{"formula": "rhombohedral potassium sodium phosphide KNa2P", "sg": "R3m", "xc": "DFT-HSE06", "calculated min. direct gap [eV]": 0.665}
{"formula": "triclinic NbTe2Br2", "sg": "P-1", "case": "+3% biaxial strain parallel to (001)", "xc": "GLLB-SC", "calculated min. direct gap [eV]": 1.012}
{"formula": "trigonal GaSbTeO6", "sg": "P312", "xc": "DFT-HSE06", "remark": "doubtful: two programs disagree under PBEsol", "calculated min. direct gap [eV]": 2.768}
{"formula": "K2S2O5", "sg": "P21/m", "case": "-0.75% biaxial strain in the (001) plane", "xc": "SCAN0", "calculated min. direct gap [eV]": 5.934}
{"formula": "trigonal HgZn7S6Te2", "sg": "P3m1", "xc": "TPSSh", "calculated min. direct gap [eV]": 0.804}
{"formula": "rock-salt MgSe", "case": "uniaxial strain ∥ [111]: -2.25%, transverse dimensions constant", "xc": "DFT-HSE06", "calculated min. direct gap [eV]": 3.568, "measured": "unstrained MgSe (zincblende, F-43m): band gap = 4.0 eV"}
{"formula": "hexagonal molybdenum nitride MoN2", "sg": "P63/mmc", "case": "external pressure of 5 GPa", "xc": "WC", "calculated min. direct gap [eV]": 1.329}
{"formula": "hexagonal aluminum oxide Al2O3", "sg": "P63/mmc", "case": "external pressure of 4 GPa", "xc": "AM05", "calculated min. direct gap [eV]": 4.329, "measured": "Al2O3 (corundum, R-3c) at ambient pressure: band gap = 9.1 eV (300 K, normal-incidence specular reflectance)"}
{"formula": "rhombohedral MoSeTe", "sg": "R3m", "case": "+3% biaxial strain parallel to (0001), zero out-of-plane strain", "xc": "HSE12", "calculated min. direct gap [eV]": 1.550}
{"formula": "monoclinic Ba2P2O7", "sg": "C2/m", "case": "in the Sr2P2O7 lattice", "xc": "DD-RSH-CAM", "calculated min. direct gap [eV]": 9.110}
{"formula": "tetragonal magnesium telluride MgTe", "sg": "P4/nmm", "xc": "r²SCAN+D3(BJ)", "calculated min. direct gap [eV]": 2.361, "measured": "MgTe (F-43m): band gap = 3.5 eV (quoted in the Experimental column of Table 1)"}
{"formula": "tetragonal ZnAlBO4", "sg": "I-4", "case": "+1.6% biaxial strain parallel to (001), zero out-of-plane strain", "xc": "vdW-DF3-opt1", "calculated min. direct gap [eV]": 4.096}